First-principles data

GaRbCs2F6 (C2/m, no. 12)
functional: r²SCAN
static permittivity: 7.7

CrTi7 (Cmmm, no. 65)
functional: HSE06
energy of formation: 0.17 eV/atom

AgK3Te (P6_3/m, no. 176)
functional: optB88-vdW
remark: doubtful
density of states within about 0.2 eV of the Fermi level: 0.385 states/eV per atom

CaLaLuZn (I4/mmm)
functional: PET-OMat-S (machine-learned potential)
bulk modulus: 31 GPa

fluorite CaF2, uniaxial strain ε = -1.5% along [110]
functional: PBEsol
lowest optical phonon at the zone centre (negative if imaginary): 241.7 cm⁻¹
mean lattice thermal conductivity at 300 K: 8.993 W/(m K)
mean lattice thermal conductivity at 300 K with a single isotope of each element: 9.035 W/(m K)
experimental value: unstrained CaF2 (Fm-3m): thermal conductivity 9.2 W/(m K) (295 K)

RuAuZnSn (F-43m)
functional: PBEsol
remark: doubtful: differences from other cells or methods may come from unequal k-meshes, smearings or other settings
lowest optical phonon at the zone centre (negative if imaginary): 94.07 cm⁻¹

Zr2PbGeS6Se2 (Cm)
functional: r2SCAN+D3(BJ)
volume: 23.7 Å³/atom

InAlPSb (R3m)
functional: LDA
energy of formation: -0.20 eV/atom

MgSn3SSe3 (R3m, no. 160)
functional: vdW-DF2
remark: doubtful: the cell's symmetry or starting geometry may have kept it from a lower structure
energy of formation: -0.69 eV/atom

ZnY3 (P4/mmm, no. 123)
functional: HSE06
volume: 28.8 Å³/atom

AuNi2Pt3 (P4/mmm, no. 123)
functional: PBEsol
lowest optical phonon at the zone centre (negative if imaginary): 60.03 cm⁻¹

HgAg2GeSe3Te (Cm, no. 8), at 2 GPa
functional: r²SCAN
remark: without LO-TO splitting
top optical phonon: 281 cm-1

Ag3As11 (Cm), +2% biaxial strain in the (001) plane, other dimensions held
functional: PBEsol
remark: without LO-TO splitting
top optical phonon: 261 cm-1

GaW2Ti (P4/mmm, no. 123)
functional: r²SCAN
resistivity times mean free path, ρλ (in the basal plane): 10.83 10⁻¹⁶ Ω m²
resistivity times mean free path, ρλ (along c): 12.60 10⁻¹⁶ Ω m²

La3Cs3S3Te2Se (Cm, no. 8)
functional: PBEsol
bulk modulus: 34 GPa

NiMo3Ta2 (R-3m, no. 166), using the Ta2V3Ni cell parameters
functional: PBEsol
density of states within about 0.2 eV of the Fermi level: 1.017 states/eV per atom
Drude plasma energy (mean over directions): 4.398 eV
Drude plasma energy (in the basal plane): 4.572 eV
Drude plasma energy (along c): 4.028 eV
resistivity times mean free path, ρλ (mean over directions): 8.589 10⁻¹⁶ Ω m²
resistivity times mean free path, ρλ (in the basal plane): 8.200 10⁻¹⁶ Ω m²